compound & space group & case & functional & remark & result & observed \\
\hline
antifluorite Rb2S & Fm-3m & pressure: 6 GPa & r²SCAN+rVV10 & - & effective mass of electrons 0.35 m_e & - \\
Nb-Co-Al compound NbCo2Al & P4/mmm & - & PBEsol & without LO-TO splitting & highest optical phonon frequency at Γ 350 cm⁻¹ & - \\
ε-TiH2 & I4/mmm & - & PET-OMAD-S (machine-learned potential) & - & elastic stiffness constant C44 25.20 GPa; ν_VRH 0.438; isotropic aggregate V_P 6.399 km/s; isotropic aggregate V_S 2.124 km/s; Debye temperature from elastic wave velocities 376.9 K & - \\
TaWMo2 & Fm-3m & - & PBE & - & formation energy from the elements -0.14 eV per atom & - \\
BaSn2Sb2 & P-3m1 & - & PBEsol & - & crystal density 6.043 g/cm^3; ⟨d_NN⟩ 3.049 Å; cell parameter a 5.364 Å; unit-cell edge length c 6.817 Å; average distance from the Sn site to its 4 nearest neighbors 3.066 Å & - \\
niobium phosphide (NbP) & I41md & pressure: 3 GPa & PBEsol & - & volume change -1.475 % & - \\
CdZnSSe & P3m1 & - & BLYP & - & mean atomic volume 26.4 Å³/atom & - \\
Ta-Re compound Ta2Re3 & R-3m & - & PBE & doubtful: it includes the strain energy of another functional's geometry & formation energy from the elements -0.19 eV per atom & - \\
MgZnSSe & Pmm2 & - & PBEsol & - & effective mass of electrons 0.18 m_e & - \\
wurtzite CdSe & - & pressure: 1.5 GPa & PET-MAD-S 1.6+D3(BJ) (machine-learned potential) & - & mean atomic volume 27.6 Å³/atom & CdSe (P63mc) at ambient pressure: volume = 28.05 Å³/atom (diffraction) \\
B2NP & P-4m2 & -1.5% equibiaxial strain in (001) & PBEsol & - & effective mass of electrons 0.42 m_e & - \\
ScGaAlN3 & P3m1 & - & r²SCAN+rVV10 & - & mean atomic volume 9.7 Å³/atom & - \\